Simulation summary

Crystal; Space group; System; Functional; Remark; Result; lab value
trigonal Ca6RhPt; P-31c; neutral v_Pt, periodic cell with 32 atoms; r²SCAN+SOC; -; density of electronic states g(E) within roughly 0.4 eV on either side of the Fermi level 0.582 states/eV per atom; -
TaCo2Cu; P4/mmm; Sc substituting for Ta, 1 in 8; DFT-PBEsol; doubtful: the average over energy may be far from the value at the Fermi level itself, and can even change the other way; density of electronic states g(E) within roughly 0.4 eV on either side of the Fermi level 0.602 states/eV per atom; -
ErIr2Si2; I4/mmm; -; HISS; -; "density of electronic states g(E) within roughly 0.4 eV on either side of the Fermi level 0.209 states/eV per atom; degree of spin polarisation around EF 1.71 %; highest spin moment of any atom 3.005 μB"; ordered moment = 8.76 μB (for Er, neutron diffraction and Mössbauer study)
cubic trichromium silicide; Pm-3n; Y_Cr, 1-in-24 replacement; DFT-r2SCAN; -; density of electronic states g(E) within roughly 0.4 eV on either side of the Fermi level 0.657 states/eV per atom; -
tetragonal Ti4MoRu3; P4/mmm; -; DFT-HSE06; -; density of electronic states g(E) within roughly 0.4 eV on either side of the Fermi level 0.449 states/eV per atom; -
monoclinic SnMoS3Se; C2/m; -; LDA (VWN); -; density of electronic states g(E) within roughly 0.4 eV on either side of the Fermi level 0.500 states/eV per atom; -
Ti5Te4; I4/m; -; DFT-HSE06; -; density of electronic states g(E) within roughly 0.4 eV on either side of the Fermi level 0.572 states/eV per atom; -
Ti2ZrMoSe8; -; S_Se (next to 1 Mo and 2 Ti) in a sheet, 1-in-16 replacement; optPBE-vdW; -; "density of electronic states g(E) within roughly 0.4 eV on either side of the Fermi level 0.445 states/eV per atom; degree of spin polarisation around EF 15.86 %; net spin magnetic moment per cell 3.542 μB; highest spin moment of any atom 1.235 μB"; -